Simulation summary

Formula & Space group & System & lab value & Functional & Remark & Result \\
\hline
Ca$_{3}$Fe$_{2}$O$_{7}$ & Cmc2$_{1}$, No. 36 & - & - & r²SCAN & - & elongation of the equilibrium morphology 1.04; equilibrium morphology flatness 1.019; relative area of the most exposed facet family in the Wulff construction 25 %; surface energy weighted by Wulff facet area fractions 0.97 J/m2; 5 nm particle formation energy -2.343 eV per atom; Wadell sphericity of the Wulff polyhedron 0.90 \\
AsTeS$_{2}$ & P1, No. 1 & - & - & G0W0 from r2SCAN, before the exciton & - & calculated G0W0 band gap without excitonic effects 1.81 eV \\
ScGa(BO$_{3}$)$_{2}$ & R$\bar{3}$, No. 148 & - & - & r2SCAN+rVV10 & - & crystal density 4.19 g cm⁻³; energy above the lowest-energy combination of other phases 4 meV per atom; cohesive energy E$_{c}$ 6.56 eV per atom \\
orthorhombic strontium zirconate (0 0 1) & Pnma, No. 62 & - & - & r²SCAN & with the H2O split & H$_{2}$O adsorption energy (ΔE$_{ads}$) at a cationic metal or metalloid center -1.96 eV \\
β-tin monosulfide & Cmcm, No. 63 & - & - & a fit to the RPA's screening (on r2SCAN's bands) & - & screening parameter μ 1.23 Å⁻¹ \\
chalcopyrite lithium gallium selenide & - & - & - & r²SCAN & - & magnetization M 0.0 Bohr magnetons per atom \\
Ba5MgIr4O18 & P1 & - & - & r²SCAN & - & maximum on-site magnetic moment 0.96 μB; μ$_{0M}$ 0.00 T; energetic preference for ferromagnetism over the lowest-lying alternative ordering -90 meV per magnetic atom \\
Ag$_{2}$Ga$_{2}$Te$_{3}$S & C2, No. 5 & - & - & a search for surface states (r2SCAN+rVV10) & may differ on a face or cut of like energy & calculated extension of empty surface states into the gap from the conduction band edge 0.00 eV; calculated extension of filled surface states into the gap from the valence band edge 0.00 eV; calculated part of the energy gap E$_{g}$ taken up by surface states 0.00 eV \\
Sr3Ga3TaSi2O14 & P321 & (12-31) surface & - & r²SCAN & - & E$_{surf}$ 1.3 J/m2 \\
In$_{8}$CrSi$_{7}$O$_{28}$ & Cm, No. 8 & - & - & B3LYP & the magnetic order is undecided & maximum on-site magnetic moment 1.52 μB; μ$_{0M}$ 0.04 T \\
PdSnS & P2$_{1}$3, No. 198 & - & - & r2SCAN+rVV10 & - & compression modulus 109 GPa \\
ZrPd$_{2}$P$_{2}$ & P$\bar{3}$m1, No. 164 & - & - & r²SCAN & - & atomic volume 17 Å^3/atom \\
MgPd$_{2}$Sn$_{2}$ (1 0 2) & Pmmn, No. 59 & - & - & r²SCAN & - & workfunction 4.1 eV \\
RbAg$_{3}$Al$_{2}$ & Cmcm, No. 63 & $\mathrm{H_{i}}$ & - & r²SCAN & - & M$_{tot}$(host cell + one H atom) − M$_{tot}$(host cell) 0.00 μB \\
MgTiRh & P4/nmm, No. 129 & - & - & r2SCAN+rVV10 & - & E$_{f}$ -0.6 eV per atom \\
Hg$_{2}$BeTe$_{3}$ (0 1 0) & Cmc2$_{1}$, No. 36 & - & - & r2SCAN+rVV10 & - & E$_{surf}$ 0.3 J/m2 \\
Sc3As2Se & Immm & (105) surface & - & r2SCAN+rVV10 & - & workfunction 3.5 eV \\
TaRu$_{7}$ & P$\bar{6}$m2, No. 187 & dilute Ag solute & - & r²SCAN & - & solution energy of Ag 1.31 eV; solution energy of Ag referenced to its chemical potential at saturation 1.31 eV; change in supercell volume due to one Ag atom 2.7 Å3 \\
ScAl2Ge & I4/mmm & - & - & r2SCAN+rVV10 & - & E$_{f}$ -0.5 eV per atom \\
Ca$_{3}$Pd$_{4}$As$_{4}$ (1 2 1) & Immm, No. 71 & - & - & RPBE & - & RPBE molecular adsorption energy of O$_{2}$ -1.63 eV \\
monoclinic nickel tungstate & - & - & bulk modulus 137 GPa (monoclinic wolframite, powder, high-pressure synchrotron XRD) & r2SCAN+U & - & compression modulus 175 GPa \\
Ti7NbN8 & Fm-3m & (100) surface & - & r²SCAN & - & r²SCAN adsorption energy of F -1.949 eV \\
Ba$_{16}$Zr$_{7}$VO$_{32}$ & P4/mmm, No. 123 & - & - & r2SCAN0 & - & calculated band gap E$_{g}$ 4.5 eV \\
PtIn$_{12}$V$_{3}$O$_{28}$ & P1, No. 1 & - & - & r²SCAN & - & maximum on-site magnetic moment 0.27 μB; μ$_{0M}$ 0.00 T; energetic preference for ferromagnetism over the lowest-lying alternative ordering -3 meV per magnetic atom \\